First-principles data

- fcc Ir, (111) biaxial strain, ε = -0.8%: PBEsol cell volume per atom 13.9 Å^3/atom [measured: unstrained Ir (Fm-3m): volume 14.15 Å³/atom (diffraction)]
- FrAu2CuSe2 in C2/m: PBEsol cell volume per atom 30.7 Å^3/atom